DFT results

According to PET-OMat-S (machine-learned potential), ScHfRhZn in P4mm has a volume of 17.9 Å³/atom.

According to PBEsol, AgSn4 in Ccce has a volume of 25.0 Å³/atom.

At the PBEsol level, the manganese iron cobalt germanide Mn$_{9}$Fe$_{3}$Co$_{2}$Ge$_{2}$ in Pm (remark: doubtful) shows a volume of 11.1 Å³/atom.

At the r2SCAN+D3(BJ) level, GaAl2N3 in C2/m shows a volume of 8.5 Å³/atom.

According to PET-MAD-S 1.6 (machine-learned potential), the Ta-W compound TaW$_{6}$ in R$\bar{3}$ has a volume of 16.2 Å³/atom.

At the WC level, the Nb-Fe-Pt-Sn compound Nb$_{2}$FePtSn$_{2}$ in I$\bar{4}$2d shows a volume of 18.6 Å³/atom.

At the r2SCAN level, the yttrium copper telluride Y$_{2}$Cu$_{2}$Te in P$\bar{6}$m2 shows a volume of 23.2 Å³/atom.

At the PBEsol level, F2 O4 S1 Se1 Tl2 in Pm shows a volume of 19.1 Å³/atom.

According to r2SCAN+rVV10, CoTeI in C2/m has a volume of 26.0 Å³/atom.

At the SevenNet-0 (machine-learned potential) level, CaLaPdAu in F-43m shows a volume of 24.9 Å³/atom.

Experiment gives LaAlO3 (Pm-3m) a volume of 11.08 Å³/atom (diffraction). According to PBEsol, cubic lanthanum aluminate has a volume of 10.7 Å³/atom.

Measurements on MoO2 (P21/c) find a volume of 10.96 Å³/atom (diffraction). At the r2SCAN level, MoO2 in Fm-3m shows a volume of 9.9 Å³/atom.

According to r2SCAN, Hf2WTiO8 in Immm has a volume of 11.8 Å³/atom.

According to PET-OMAD-S (machine-learned potential), SrLaIr2Ge4 in Amm2 has a volume of 20.7 Å³/atom.

Experiment gives TiPt3 (P-3m1) a volume of 14.61 Å³/atom (diffraction). At the PET-OMat-S (machine-learned potential) level, Ni3Ti-type TiPt$_{3}$ shows a volume of 15.4 Å³/atom.

According to r2SCAN, the hafnium chromium nitride HfCrN in P4/nmm has a volume of 11.8 Å³/atom.